Simulation summary

r²SCAN predicts that Zn<sub>4</sub>HgSeTe<sub>4</sub> [Cm] ((001) plane strained biaxially by +0.75%) has a calculated band gap of 0.92 eV.
GGA-PBEsol predicts that 3R-InAgO<sub>2</sub> (ε_[11-20] = -1%, uniaxial) has a strain energy E<sub>s</sub> of 0.606 meV per atom and a σ (uniaxial, tension positive) of -1.332 GPa.
DFT-LDA gives Al<sub>2</sub>GaLuS<sub>6</sub> [R3m] a cell volume per atom of 20.1 Å3/atom.
r²SCAN gives akimotoite (MgSiO3) [R-3] (+1.5% uniaxial strain along [0001]) a calculated band gap of 7.00 eV. Experiment gives unstrained MgSiO3 (enstatite, Pbca) a band gap of 8.8 eV (300 K, normal-incidence specular reflectance).
r²SCAN predicts that InAl<sub>2</sub>Y<sub>6</sub>Ag<sub>3</sub> [Immm] has a crystallographic density D<sub>x</sub> of 5.784 g/cm³, a mean nearest-neighbour distance of 3.142 Å, a length of lattice vector a of 5.182 Å, a lattice parameter b of 7.320 Å, a lattice constant c of 15.53 Å and a ⟨d<sub>NN</sub>⟩ (Ag site, 8-fold coordination) of 3.171 Å.
r²SCAN predicts that InOF [P2<sub>1</sub>/c] has a calculated band gap of 1.69 eV.
GGA-PBEsol gives Al<sub>3</sub>InN<sub>2</sub>As<sub>2</sub> [P3m1] ((11-20) plane strained biaxially by +0.5%) a near-Fermi-level density of states (DOS, window half-width ≈ 0.2 eV) of 0.091 states/eV per atom, a strain energy E<sub>s</sub> of 0.475 meV per atom and a direction-averaged in-plane stress σ<sub>ip</sub> (positive for tension) of 0.846 GPa.
r²SCAN predicts that Cs<sub>3</sub>SbF<sub>6</sub> [R3] has an ε(0) of 9.6.
PET-MAD-S 1.6 (machine-learned potential) gives Ag<sub>7</sub>P [Fm-3m] a formation energy of 0.11 eV atom⁻¹.
r²SCAN predicts that CoLiBr<sub>4</sub> [I-4] has a VRH shear modulus G of 4.25 GPa, an isotropic Young's modulus in the Voigt–Reuss–Hill (VRH) scheme of 10.75 GPa, an ω<sub>max</sub>(Γ) of the simulation cell of 314.1 1/cm, a largest atomic spin magnetic moment of 2.755 μB, a Poisson's ratio ν<sub>H</sub> in the Hill approximation of 0.265 and a polycrystalline longitudinal elastic wave velocity v<sub>l</sub> of 1.968 km/s.
TM gives Ga<sub>3</sub>InP<sub>3</sub>As [R3m] a calculated smallest direct gap of 0.570 eV.
PBEsol+U predicts that AlFeLa<sub>2</sub>O<sub>6</sub> [I4/m] (remark: not the ground state) has a largest atomic spin magnetic moment of 4.259 μB.
GGA-PBEsol predicts that Sr3InO [Pm-3m] has a formation energy of -1.34 eV atom⁻¹.
GGA-PBEsol gives Li<sub>6</sub>SbO<sub>5</sub>I [F-43m] a formation energy of -1.74 eV atom⁻¹.
PET-OMat-S (machine-learned potential) predicts that SnSiO<sub>4</sub> [P2/c] (remark: without LO-TO splitting) has a highest optical phonon frequency at Γ of 801 1/cm.
PET-OMAD-S (machine-learned potential) predicts that Sn<sub>2</sub>Pd [Fm-3m] has a Poisson's ratio ν<sub>H</sub> in the Hill approximation of 0.422, a polycrystalline longitudinal elastic wave velocity v<sub>l</sub> of 3.530 km/s, a transverse elastic wave velocity in the polycrystal of 1.294 km/s and an elastic Debye temperature θ<sub>D</sub> of 155.4 K. When Sn2Pd (tetragonal, I41/acd) is measured, the Debye temperature is 172.2 K (calorimetric, low-temperature heat capacity).
HSE gives InNaK<sub>2</sub>I<sub>4</sub> [P2/m] (ε_[010] = +1.5%, uniaxial) a calculated band gap of 3.48 eV.
HSE06+D3(BJ) gives Ta2Sn2S7Se [P3m1] (+1.5% uniaxial strain along [11-20]) a cell volume per atom of 20.3 Å3/atom.
HSE gives NaBaTi2O6 [P4/mmm] a near-Fermi-level density of states (DOS, window half-width ≈ 0.2 eV) of 0.370 states/eV per atom.
r²SCAN predicts that Bi<sub>2</sub>GaBaLi [I-4m2] has a crystallographic density D<sub>x</sub> of 7.011 g/cm³, a mean nearest-neighbour distance of 3.043 Å, a length of lattice vector a of 4.565 Å, a lattice constant c of 14.37 Å and a ⟨d<sub>NN</sub>⟩ (Ga site, 8-fold coordination) of 3.051 Å.
PET-MAD-S 1.6+D3(BJ) (machine-learned potential) gives NaIF2 [P63/mmc] a lowest zone-center optical phonon frequency (negative if imaginary) of -54.55 1/cm.
GLLB-SC gives Ruddlesden-Popper ZrBa<sub>2</sub>O<sub>4</sub> [I4/mmm] a calculated band gap of 5.93 eV.
HSE gives Au6InSn [Fm-3m] a near-Fermi-level density of states (DOS, window half-width ≈ 0.2 eV) of 0.241 states/eV per atom.
PET-OMat-S (machine-learned potential) predicts that AgNi<sub>2</sub>Co [R-3m] has a cell volume per atom of 12.6 Å3/atom.
GGA-PBEsol predicts that Ni<sub>2</sub>HfLa [Amm2] has a Poisson's ratio ν<sub>H</sub> in the Hill approximation of 0.352, a polycrystalline longitudinal elastic wave velocity v<sub>l</sub> of 3.644 km/s, a transverse elastic wave velocity in the polycrystal of 1.739 km/s and an elastic Debye temperature θ<sub>D</sub> of 220.6 K.
PBEsol+D3 gives SrAsH [P2<sub>1</sub>/m] a hole effective mass (harmonic mean over directions) of 0.218 m0.
GGA-PBEsol predicts that Sc<sub>3</sub>Sb<sub>2</sub> [R-3m] (at the lattice parameters of Sc<sub>3</sub>Bi<sub>2</sub>) (remark: without LO-TO splitting) has a highest optical phonon frequency at Γ of 269 1/cm.
r²SCAN gives Al<sub>2</sub>O<sub>3</sub> [Pnma] a cell volume per atom of 10.7 Å3/atom. In the lab, Al2O3 (R-3c) shows a volume of 8.48 Å³/atom (diffraction).
MS1 gives HfAg<sub>3</sub>NaSe<sub>4</sub> [P-43m] a calculated smallest direct gap of 1.879 eV.
PET-OMat-S (machine-learned potential) gives FeMn<sub>2</sub>B<sub>2</sub> [Cmmm] a bulk modulus of 212 GPa.
GGA-PBEsol gives ZnMn<sub>2</sub>Y [R3m] a lowest zone-center optical phonon frequency (negative if imaginary) of 129.7 1/cm.
r2SCAN+rVV10 gives stannite SnCoAg<sub>2</sub>S<sub>4</sub> (remark: not the ground state) a largest atomic spin magnetic moment of 2.366 μB.